First-principles data

1. Ca₃BPO₃ (space group P6₃/mmc): DFT (PBEsol) elastic tensor component C33 101.8 GPa, elastic tensor component C44 36.13 GPa, Poisson's ratio ν_H in the Hill approximation 0.228, v_L (polycrystal) 6.983 km s⁻¹, v_t (polycrystal) 4.144 km s⁻¹, Debye characteristic temperature from elastic data 541.1 K
2. MgO (space group P4₂/mnm), cell parameters taken from ZnO: DFT (PBEsol) elastic tensor component C33 211.3 GPa, elastic tensor component C44 41.33 GPa, Poisson's ratio ν_H in the Hill approximation 0.360, v_L (polycrystal) 7.776 km s⁻¹, v_t (polycrystal) 3.632 km s⁻¹, Debye characteristic temperature from elastic data 527.1 K; vs expt.: unstrained MgO (periclase, Fm-3m): Debye temperature 942 K (298 K, from elastic constants, from room-temperature elastic data); unstrained MgO (rock salt, Fm-3m): Poisson's ratio 0.183 (293 K, Hill average of single-crystal constants, resonance), longitudinal speed of sound 9.707 km/s (300 K, Hill average from single-crystal constants, ultrasonic pulse), transverse speed of sound 6.05 km/s (polycrystal)
3. Mg₂BaP₂ (space group P3̄m1): DFT (PBE) elastic tensor component C33 102.3 GPa, elastic tensor component C44 42.43 GPa, Poisson's ratio ν_H in the Hill approximation 0.204, v_L (polycrystal) 5.603 km s⁻¹, v_t (polycrystal) 3.417 km s⁻¹, Debye characteristic temperature from elastic data 382.2 K
4. PbSnI4 (space group R-3m): rev-vdW-DF2 elastic tensor component C33 19.60 GPa, elastic tensor component C44 6.69 GPa, Poisson's ratio ν_H in the Hill approximation 0.285
5. ScInZn₄O₇ (space group P6₃/mmc): DFT (PBE) elastic tensor component C33 213.2 GPa, elastic tensor component C44 42.80 GPa
6. SnCs₂F₆ (space group P3̄m1): DFT (PBE) elastic tensor component C33 24.69 GPa, elastic tensor component C44 7.10 GPa, Poisson's ratio ν_H in the Hill approximation 0.312, v_L (polycrystal) 2.577 km s⁻¹, v_t (polycrystal) 1.346 km s⁻¹, Debye characteristic temperature from elastic data 163.3 K
7. InScN₂ (space group P4/mmm): DFT (PBEsol) elastic tensor component C33 309.5 GPa, elastic tensor component C44 130.1 GPa, Poisson's ratio ν_H in the Hill approximation 0.242, v_L (polycrystal) 7.366 km s⁻¹, v_t (polycrystal) 4.296 km s⁻¹, Debye characteristic temperature from elastic data 621.8 K
8. SrMg2P2 (space group P-3m1): DFT (PBE) elastic tensor component C33 99.44 GPa, elastic tensor component C44 44.63 GPa
9. AlGa2Sb3 (space group P3m1): DFT (r2SCAN) elastic tensor component C33 110.4 GPa, elastic tensor component C44 29.76 GPa, Poisson's ratio ν_H in the Hill approximation 0.243, calculated Vickers hardness (empirical relation) 5.062 GPa, v_L (polycrystal) 4.422 km s⁻¹, v_t (polycrystal) 2.575 km s⁻¹
10. Li2Pt (space group P6/mmm): DFT (PBEsol) elastic tensor component C33 263.3 GPa, elastic tensor component C44 19.10 GPa, Poisson's ratio ν_H in the Hill approximation 0.305, v_L (polycrystal) 3.655 km s⁻¹, v_t (polycrystal) 1.935 km s⁻¹, Debye characteristic temperature from elastic data 272.5 K
11. YHF₂ (space group P4/mmm): DFT (PBE) elastic tensor component C33 95.26 GPa, elastic tensor component C44 7.97 GPa, Poisson's ratio ν_H in the Hill approximation 0.310
12. In₂S₃ (space group R3̄m): PBE+D3(BJ) elastic tensor component C33 42.11 GPa, elastic tensor component C44 15.75 GPa, Poisson's ratio ν_H in the Hill approximation 0.260
13. hexagonal diamond Si (space group P6₃/mmc): DFT (LDA) elastic tensor component C33 222.8 GPa, elastic tensor component C44 50.34 GPa, Poisson's ratio ν_H in the Hill approximation 0.227, calculated Vickers hardness (empirical relation) 9.773 GPa, v_L (polycrystal) 8.763 km s⁻¹, v_t (polycrystal) 5.210 km s⁻¹; vs expt.: Si (Fd-3m): microindentation hardness 11.27 GPa, longitudinal speed of sound 9101 m/s, or 9.101 km/s; Si (cubic, Fd-3m): transverse speed of sound 5.344 km/s (0 K); Si (phase not stated): Poisson's ratio 0.22 (isotropic average)
14. hcp Ru (space group P63/mmc): DFT (PBEsol) elastic tensor component C33 719.1 GPa, elastic tensor component C44 209.8 GPa, Poisson's ratio ν_H in the Hill approximation 0.239, v_L (polycrystal) 7.143 km s⁻¹, v_t (polycrystal) 4.185 km s⁻¹, Debye characteristic temperature from elastic data 583.0 K; vs expt.: C33 624.2 GPa (hcp), C44 181 GPa, Poisson's ratio 0.25 (hcp), longitudinal speed of sound 6.534 km/s (298 K), transverse speed of sound 3740 m/s (hcp), Debye temperature 600 K (0 K)
15. Mg₂SSe (space group P4̄m2): AM05 elastic tensor component C33 62.95 GPa, elastic tensor component C44 25.40 GPa, Poisson's ratio ν_H in the Hill approximation 0.348, v_L (polycrystal) 5.235 km s⁻¹, v_t (polycrystal) 2.528 km s⁻¹, Debye characteristic temperature from elastic data 291.2 K
16. wurtzite BP (space group P6₃mc): DFT (LDA) elastic tensor component C33 478.8 GPa, elastic tensor component C44 137.2 GPa